- hexagonal KInMo3O8 (P63mc, no. 186): r²SCAN volume 16 Å³/atom
- half-Heusler ErPdSb: r²SCAN volume 23 Å³/atom
- tetragonal Ca2Mg2RuO2 (I4/mmm, no. 139): r²SCAN+rVV10 volume 15 Å³/atom
- triclinic Lu8Si4O19(O2) (P1, no. 1): r²SCAN volume 13 Å³/atom
- Ni3B (I-4): r²SCAN volume 9 Å³/atom [observed: Ni3B (Pnma): volume 9.48 Å³/atom (293 K, diffraction)]
- orthorhombic YAlO3: SCAN volume 10 Å³/atom [observed: YAlO3 (P63/mmc): volume 12.34 Å³/atom (diffraction)]
- tetragonal NbNi6Al (P4/mmm, no. 123): r²SCAN volume 11 Å³/atom
- Li2Cd3S4 (P42/nmc): r²SCAN+rVV10 volume 22 Å³/atom
- triclinic NaLa7Ni8O16(O2)8 (P-1, no. 2): r²SCAN+U volume 13 Å³/atom
- tetragonal Na2La2Mn2AlO10 (I4/mmm, no. 139): r²SCAN volume 11 Å³/atom
- orthorhombic RuIrSn6 (C2221, no. 20): r²SCAN volume 22 Å³/atom
- rhombohedral Tb6Zr6N11 (R-3m, no. 166): r²SCAN volume 14 Å³/atom
- tetragonal Na2La2AlNb2O10 (I4/mmm, no. 139): r²SCAN volume 13 Å³/atom
- monoclinic CuSi17As3 (Pm, no. 6): r²SCAN volume 21 Å³/atom
- monoclinic Ag7RhP8N16 (P2, no. 3): r²SCANh volume 11 Å³/atom
- trigonal LiCuAl (P3m1, no. 156): GGA-PBEsol volume 13 Å³/atom
- orthorhombic CeSnGe (Cmcm, no. 63): GGA-PBEsol volume 24 Å³/atom
- CsVTeO5 (P21/c): r²SCAN+rVV10 volume 18 Å³/atom
- tetragonal GeMoO5 (P4/n, no. 85): r²SCAN+U volume 12 Å³/atom
- tetragonal H2SiCO (I4/m, no. 87), no spin: r²SCAN+rVV10 volume 10 Å³/atom
- rhombohedral Na12CaO7 (R-3, no. 148): r²SCAN+rVV10 volume 15 Å³/atom
- monoclinic ZnBe3Se4 (C2, no. 5): r²SCAN+rVV10 volume 18 Å³/atom
- rhombohedral NaCaTa2N4 (R-3m, no. 166): GGA-PBEsol volume 12 Å³/atom
- monoclinic Pb(SO4)F2 (P21/c, no. 14): r²SCAN+rVV10 volume 13 Å³/atom
- monoclinic LiMg3InO5 (Cm, no. 8): r²SCAN+rVV10 volume 10 Å³/atom
- NbNi2Cu2 (Cmcm): r²SCAN-L volume 12 Å³/atom
- trigonal Au2Al3Bi (P-3m1, no. 164): r²SCAN volume 21 Å³/atom
- monoclinic Zr7Sn16TcO47F (Cm, no. 8): PBE0 volume 12 Å³/atom
- trigonal YCu2InO4 (P-3m1, no. 164): r²SCAN volume 15 Å³/atom
- monoclinic NaCaAlGeO5 (P21, no. 4): r²SCAN volume 12 Å³/atom
- cubic PdAsSe (P213, no. 198): r²SCAN volume 19 Å³/atom [observed: volume 18.87 Å³/atom (diffraction)]
- tetragonal Os2Al3 (I4/mmm, no. 139): r²SCAN volume 14 Å³/atom